Task: estimate the GGA-PBE result for orthorhombic Ge2ScBi3Se4Te4 (Pmm2).
Answer: theoretical band gap 0.00 eV

Task: estimate the LDA result for the (100) surface plane of monoclinic SiGeN2O (P21) (film thickness 9.5 Å).
Answer: surface energy 1.92 J/m²

Task: estimate the HSE06 result for a two-dimensional structure of monoclinic ordered In0.75Ga0.25Se (Pm) (1 monolayer).
Answer: theoretical band gap 2.45 eV

Task: estimate the GGA-PBE result for Sn2PtS3Se3 (Cm).
Answer: hole mass (harmonic mean over directions) 0.708 m_e

Task: estimate the r²SCAN result for a two-dimensional structure of ordered ZrSe0.25S1.75.
Answer: theoretical band gap 1.40 eV

Q: What does GGA-PBE give for a neutral hafnium monovacancy in NaCl-type HfC (Hf-rich environment, 32 atoms per supercell)?
A: The formation energy is 9.01 eV.

Task: estimate the PET-MAD-S 1.6+D3(BJ) (machine-learned potential) result for the (11-20) surface plane of rhombohedral ordered HgSe0.5Te0.5 (R3m) (film thickness 4.6 Å).
Answer: surface energy 0.25 J/m²

Q: What does HSEsol give for the (11-20) surface of GaAlP2 (R3m) (11.6 Å film)?
A: The electron affinity is 4.27 eV.

Q: What does GGA-PBE give for the (100) surface plane of monoclinic ordered W0.5Mo0.5Si2 (C2/m) (film thickness 15.7 Å)?
A: The work function is 4.49 eV.

Q: What does r²SCAN give for the (11-20) surface plane of rhombohedral Sn2SiC (R3m) (film thickness 3.8 Å)?
A: The electron affinity is 4.07 eV.

Task: estimate the r2SCAN+rVV10 result for the (110) surface of zinc-blende ZnS (F-43m) (5.7 Å film).
Answer: ionization potential 6.24 eV
In the lab, the (110) surface of ZnS (F-43m) shows an ionisation energy of 7.5 eV ((110) face, photoemission).

Task: estimate the MACE-MPA-0 (machine-learned potential) result for monoclinic Si6C3Sn2Ge (Cm).
Answer: bulk modulus 91 GPa